BaYb2CoO5 (Pnma): theory against experiment

Volume
- calculated, r2SCAN+U: 13.37 Å³/atom
- lab: 13.37 Å³/atom (diffraction)
- lab: 13.40 Å³/atom (diffraction)